Simulation summary

Zn4TeSSe2 in P1 by r²SCAN -> volume 23.3 Å³/atom
KNaZn3O4 in Cm, +1.5% biaxial strain in the (001) plane by r²SCAN -> volume 13.6 Å³/atom
orthorhombic HfTa2C in #63 by r²SCAN -> volume 15.9 Å³/atom
Sc4SbTe2Se in I4/mmm by GGA-PBEsol -> volume 23.4 Å³/atom
trigonal CoNiV2Sb4 in #164, +1.5% biaxial strain in the (0001) plane by PET-OMAD-S (machine-learned potential) -> volume 18.0 Å³/atom
monoclinic YBiCu2Te4 in #10 by r²SCAN -> volume 29.0 Å³/atom
MgCd3Hf4N8 in C2 by HSE -> volume 15.1 Å³/atom
RaSnCl6 in R-3 by r²SCAN -> volume 27.2 Å³/atom
tetragonal GeZrO3 in #99 by optB88-vdW -> volume 14.3 Å³/atom
monoclinic C10H22Cl4Se2Sn in #15, at 0.5 GPa by rVV10 -> volume 11.0 Å³/atom; vs expt.: C10H22Cl4Se2Sn (C2/c) at ambient pressure: volume = 11.67 Å³/atom (120 K, diffraction)
monoclinic In4AlN3As2 in #8, -2% uniaxial strain along [010] by r²SCAN -> volume 18.4 Å³/atom
cubic Sr2MnNbO6 in #225, started as I4/mmm by SOGGA (remark: doubtful) -> volume 11.6 Å³/atom
trigonal Sn3Pb2Si3 in #156, at 1 GPa by MS2 -> volume 29.9 Å³/atom
MoAs2 in Cmc21, +2% biaxial strain in the (001) plane by r2SCAN-L -> volume 17.8 Å³/atom; vs expt.: unstrained MoAs2 (C2): volume = 16.77 Å³/atom (diffraction)
monoclinic La3YAu4Si4 in #12 by BEEF-vdW -> volume 23.0 Å³/atom
tetragonal ScZr4TiPb4 in #83 by HISS+SOC -> volume 23.0 Å³/atom
VPd2Au in Cmcm by SevenNet-0 (machine-learned potential) (remark: not the ground state) -> volume 15.6 Å³/atom
Ti5WNi4 in P4/mmm by GGA-PBEsol -> volume 13.6 Å³/atom
tetragonal MnRuSe2 in #115 by r2SCAN+rVV10 (remark: doubtful) -> volume 20.7 Å³/atom
monoclinic Ba2Sc2O5 in #14 by r²SCAN -> volume 21.9 Å³/atom
Ir7Al3 in C2/m, -1% biaxial strain in the (010) plane by r²SCAN -> volume 13.8 Å³/atom
C6Cl4O2 in P21/c by rVV10 -> volume 16.3 Å³/atom; vs expt.: volume = 17.01 Å³/atom (100 K, diffraction)
NiZnC4N4 in P42/mcm, at 3 GPa by r²SCAN -> volume 16.1 Å³/atom
hexagonal CaMg6Pr in #187 by MACE-MPA-0 (machine-learned potential) -> volume 26.7 Å³/atom
Fe5Pb in P4/mmm, no spin by r²SCAN -> volume 12.5 Å³/atom
Co4Ga3Pb in P4/mmm by GGA-PBEsol -> volume 12.9 Å³/atom
rhombohedral Ga7PAs2Sb4 in #160 by GGA-PBEsol -> volume 25.7 Å³/atom
VRuIrSi3 in Pmm2 by r²SCAN -> volume 15.3 Å³/atom
cubic WPt7 in #225 by EAM (force field) -> volume 15.3 Å³/atom
monoclinic Cd3AsCl3 in #6 by GGA-PBEsol -> volume 31.5 Å³/atom; vs expt.: Cd3AsCl3 (Pnma): volume = 26.93 Å³/atom (diffraction)
anatase-type tin dioxide by optB88-vdW -> volume 14.5 Å³/atom; vs expt.: SnO2 (P42/mnm): volume = 11.91 Å³/atom (diffraction)
tetragonal TiNb4 in #87 by PET-MAD-S 1.6 (machine-learned potential) -> volume 18.0 Å³/atom